First-principles data

At the HSE06 level, In3Al2As4Sb [R3m] shows a shear modulus (Hill average) of 31.70 GPa, a Young's modulus (Hill average) of 80.74 GPa, an elastic constant C11 of 106.1 GPa, an elastic constant C12 of 37.65 GPa, an elastic constant C13 of 32.05 GPa and an elastic constant C33 of 119.9 GPa. At the r2SCAN+SOC level, V2CSi [Pmn21] shows a formation energy of -0.38 eV/atom. At the LDA level, alpha-ZnP2 [P4_32_12] shows a calculated smallest direct gap of 1.460 eV. Experiment gives ZnP2 (P43212) a smallest direct gap of 2.46 eV (at an unstated temperature). At the LAK level, CaRuPtSi2 [I-4m2] shows a density of states within about 0.2 eV of the Fermi level of 0.286 states/eV per atom. According to HSE06, LaSc2NS2 [P-3m1] has a bulk modulus of 118 GPa. According to MACE-MPA-0 (machine-learned potential), V3Cu2 [I4/mmm] (at 4 GPa) has a lowest optical phonon at the zone centre (negative if imaginary) of 122.6 cm⁻¹. According to PBEsol, stannite Cu2HgSiTe4 [I-42m] (remark: without LO-TO splitting) has a highest zone-center phonon frequency of 348 cm-1. According to HSE06, Zr8Pt2AgAu [I4/mmm] has a formation energy of -0.55 eV/atom. According to SCAN, Ta4Nb3 [P6/mmm] has a density of states within about 0.2 eV of the Fermi level of 0.938 states/eV per atom. At the PBEsol level, WMo2Ta [P4/mmm] shows a calculated band gap of 0.00 eV. At the LDA level, YCoSi [P4/nmm] shows a density of states within about 0.4 eV of the Fermi level of 0.891 states/eV per atom and a largest spin moment on one atom of 0.000 μB. At the HSE06 level, CoCu4Sn [F-43m] (remark: not the ground state) shows a formation energy of 0.02 eV/atom. At the HSE06 level, MgCd3SeTe3 [Pm] shows a volume of 33.2 Å³/atom. At the mBEEF level, W2V2Si3Ge [Pm] (remark: doubtful: it includes the strain energy of another functional's geometry) shows a formation energy of -0.05 eV/atom. According to r2SCAN, Ca3MnC4 [C2/m] has a net magnetic moment of 0.30 μB/atom. According to PBEsol+DMFT, Cu3PdNi4 [R-3m] has a calculated band gap of 0.00 eV.